| Formula | Space group | System | lab value | Method | Remark | Result |
|---|---|---|---|---|---|---|
| V2In | Cmcm | - | - | PET-MAD-S 1.6 (machine-learned potential) | without LO-TO splitting | ω_max(Γ) 300 cm⁻¹ |
| AuAgBr5 | C2/m | -0.8% biaxial strain in the (100) plane | - | rev-vdW-DF2 | - | density of states within about 0.2 eV of the Fermi energy 0.386 states/eV per atom; E_strain 0.683 meV atom⁻¹; mean in-plane stress σ_∥ (positive = tensile) -0.419 GPa |
| MnRu3Ga4 | P4/mmm | cell parameters taken from MnFe3Ga4 | - | rMS-RPBEl | - | density of states within about 0.2 eV of the Fermi energy 0.569 states/eV per atom; spin polarization near the Fermi level -9.05 %; max. atomic spin moment m_s 2.265 Bohr magnetons |
| Fe3CoPtNi7 | Pmmm | biaxial ε_∥ = -0.5%, (001) plane | - | DFT-r2SCAN | - | net spin moment 1.35 μ_B/atom |
| Sb2O5 | Cmmm | - | Sb2O5 (C2/c): formation enthalpy -971.9 kJ/mol, or -1.439 eV/atom (298 K, Barin thermochemical tables) | WC | doubtful: it includes the strain energy of another functional's geometry | heat of formation -1.23 eV/atom |
| ordered Si1.5Ge0.5C | Cmc2_1 | - | - | DFT-HSE06 | - | volume per atom 13.1 Å³/atom |
| ordered Mg0.5Cd0.125Hg0.125Zn0.25Se | Pm | - | - | DFT-r2SCAN | - | m_e* 0.15 m_e |
| Mg4Rh8Al3Si | Pm-3m | - | - | DFT-r2SCAN | - | volume per atom 13.6 Å³/atom |
| WMo2CrC4 | Cm | - | - | MACE-MPA-0 (machine-learned potential) | - | isotropic aggregate V_S 4.103 km s⁻¹; Debye characteristic temperature from elastic data 635.2 K |
| spinel ZnGa2O4 | Fd-3m | uniaxial strain ∥ [001]: +1.6%, transverse dimensions constant | - | DFT-PBEsol | doubtful | hole effective mass m_h* harmonically averaged over directions 1.622 m_e |
| FeCo4Ni8 | C2/m | at 4 GPa | - | DFT-r2SCAN | - | volume per atom 10.5 Å³/atom |
| SbAs | Pmma | ordered, space group Pmma, 67% unlike pairs | SbAs (R-3m): volume 25.35 Å³/atom (diffraction) | r²SCAN+D3(BJ) | - | volume per atom 25.8 Å³/atom |